Calculated properties

Within r2SCAN, Ca3WN4 (Pnma) is found to have a V/N of 15.5 Å³/atom.
Within r2SCAN, Cr3C2 (Pnma) is found to have a V/N of 8.9 Å³/atom. As measured, Cr3C2 (Pnma) has a volume of 9.02 Å³/atom (diffraction).
CrTaO4 (I4_1md) was studied in r2SCAN+U, where its V/N equals 10.9 Å³/atom.
YbCu4Ag (F-43m) was studied in r2SCAN, where its V/N equals 14.7 Å³/atom.
La6TeO12 (R-3) was studied in r2SCAN, where its V/N equals 16.2 Å³/atom.
TaVC2 (R-3m) was studied in r2SCAN, where its V/N equals 10.1 Å³/atom.
CuAu-I-type MnIr was studied in r2SCAN, where its V/N equals 13.6 Å³/atom. As measured, MnIr (P4/mmm) has a volume of 13.53 Å³/atom (diffraction).
Within r2SCAN, Ca4SmO(BO3)3 (Cm) is found to have a V/N of 12.6 Å³/atom. Experimentally, Ca4SmO(BO3)3 (Cm) has a volume of 12.70 Å³/atom (diffraction).
Within r2SCAN, ordered Ag2Te0.5S2.5 (I4/m) is found to have a V/N of 19.5 Å³/atom.
Cu2HgGeSeS3 (Cm) was studied in r2SCAN, where its V/N equals 20.7 Å³/atom.
Within r2SCAN, Ag3In(AsO4)2 (C2/m) is found to have a V/N of 13.5 Å³/atom.
Cr3S4-type FeTi2S4 (C2/m) was studied in r2SCAN, where its V/N equals 16.9 Å³/atom.
Within r2SCAN+U, SrCo6O11 (P6_3/mmc) is found to have a V/N of 9.6 Å³/atom.
Within r2SCAN, AlSiCN (P3m1) is found to have a V/N of 10.4 Å³/atom.
Within r2SCAN+rVV10, BaSrMgP2 (Cmc21) is found to have a V/N of 28.3 Å³/atom.
CuTiO3 (P-1) was studied in r2SCAN, where its V/N equals 10.5 Å³/atom.